Simulation summary

compound & space group & theory & calculated E_gap [eV] & measured \\
\hline
CdSiN2 & I-42d & DD-RSH-CAM with spin-orbit coupling & 3.47 & - \\
PbTe & P63/mmc & HSE06 & 0.39 & PbTe (rock salt, Fm-3m): band gap = 0.19 eV (4 K, earlier experiment) \\
orthorhombic rubidium tungstate & Cmcm & HSE06 & 6.05 & - \\
TlCuO & Cmcm & HSE06 & 1.24 & - \\
Rb2Cd3SnAs4 & Cm & r2SCAN+rVV10 & 0.00 & - \\
cubic CuBe3 & Pm-3n & r2SCAN & 0.00 & - \\
Ba2ZrO3F2 & Imm2 & r2SCAN+rVV10 & 4.01 & - \\
LaAlGe & I41md & r2SCAN+rVV10 & 0.00 & band gap = 0 eV (body-centred tetragonal, LaPtSi type, metallic, no gap) \\